MnGa4 in Im-3m, +2% biaxial strain in the (001) plane by DFT-LDA => DOS within ~0.4 eV of EF 0.524 states/eV per atom, maximum site-projected spin moment 0.884 μ_B [experiment: unstrained MnGa4 (cubic PtHg4 type, Im-3m): ordered moment = 0.8 μB (for Mn, 1.5 K, neutron powder diffraction)]
CaZnHgF6 in Imm2 by GGA-PBEsol (remark: without LO-TO splitting) => maximum zone-center phonon frequency (no LO-TO splitting) 399 cm⁻¹
hexagonal TiSn in #194 by GGA-PBEsol => volume per atom 21.4 A^3/atom
rhombohedral CsHgSb in #160 by GGA-PBEsol => elastic stiffness c33 31.83 GPa, elastic stiffness c44 0.53 GPa, VRH Poisson's ratio 0.374
SrPbTi2O6 in Pmm2, on the lattice of CaPbTi2O6 by N12 => theoretical minimum direct band gap 2.781 eV
orthorhombic RePd2PtO6 in #65 by PET-OMat-S (machine-learned potential) (remark: doubtful: it relaxed to a cell whose proportions differ from the given one's by over 8%) => volume per atom 11.6 A^3/atom
rhombohedral TaS in #166 by r²SCAN => ρ_calc 11.32 g/cm³, mean distance to the closest neighbouring atom 2.595 Å, lattice constant a 3.099 Å, cell parameter along the c axis 11.28 Å, average distance from the S site to its 6 nearest neighbors 2.595 Å [experiment: TaS (phase not stated): density = 9.2 g/cm³]
NbAlN2 in I41/amd by PET-OMat-S (machine-learned potential) => bulk elastic modulus 269 GPa
monoclinic InGaAlAs3 in #9, constrained to the InGaAlP3 lattice by HSE => theoretical minimum direct band gap 2.235 eV
gamma-Sn3N4 by HSE => theoretical E_gap 1.64 eV [experiment: band gap = 1.6 eV (powder, soft X-ray absorption and emission spectroscopy)]
rhombohedral B2NSb in #160 by r²SCAN+rVV10 => DOS within ~0.2 eV of EF 0.134 states/eV per atom
tetragonal ZrZnBi in #139 by HSE => ΔEf -0.33 eV atom⁻¹
rhombohedral CdGa2Te4 in #166, constrained to the MgGa2Te4 lattice by r²SCAN+D3(BJ) => wavenumber of the lowest-lying optical phonon at the Brillouin zone centre (negative if imaginary) 13.61 cm⁻¹
Cs2MoO2S2 in C2/c, -3.6% biaxial strain in the (001) plane by r²SCAN (remark: without LO-TO splitting) => maximum zone-center phonon frequency (no LO-TO splitting) 887 cm⁻¹
Ti6InSn in P-6m2 by MACE-MPA-0 (machine-learned potential) => elastic stiffness c44 28.65 GPa, VRH Poisson's ratio 0.431, polycrystalline longitudinal elastic wave velocity vl 4.793 km s⁻¹, shear sound speed (polycrystalline) 1.669 km s⁻¹, θD^el 215.4 K
trigonal Lu2N in #164 by r²SCAN => ρ_calc 10.71 g/cm³, mean distance to the closest neighbouring atom 2.353 Å, lattice constant a 3.394 Å, cell parameter along the c axis 5.657 Å, average distance from the Lu site to its 3 nearest neighbors 2.353 Å
CSe in Pnma by r²SCAN+D3(BJ) => lattice constant a 8.025 Å, ρ_calc 2.778 g/cm³, mean distance to the closest neighbouring atom 1.667 Å, distance from carbon to the closest atom in its first coordination shell 1.667 Å, longest C–X distance (X = first-shell neighbor) 1.667 Å
rhombohedral NaLaO2 in #160 by GGA-PBEsol (remark: without LO-TO splitting) => maximum zone-center phonon frequency (no LO-TO splitting) 420 cm⁻¹
monoclinic CsKScBiTe4 in #10 by HSE => mh* (harmonic average over directions) 0.762 m_e, ΔH_mix relative to K2ScBiTe4 (P2/m) and Cs2ScBiTe4 (P2/m) 1.443 meV/atom
monoclinic BaSrTiS4 in #11 by r²SCAN (remark: without LO-TO splitting) => maximum zone-center phonon frequency (no LO-TO splitting) 473 cm⁻¹
ZrV2NbN4 in P4/mmm by SevenNet-0 (machine-learned potential) (remark: not the ground state) => bulk elastic modulus 335 GPa
orthorhombic PbSi7 in #35 by GGA-PBEsol => ΔEf 0.24 eV atom⁻¹
monoclinic Li5InO4 in #10 by GGA-PBEsol (remark: doubtful) => mh* (harmonic average over directions) 1.794 m_e
monoclinic Sr2CaSnTe2Se2 in #10 by GGA-PBEsol => volume per atom 31.1 A^3/atom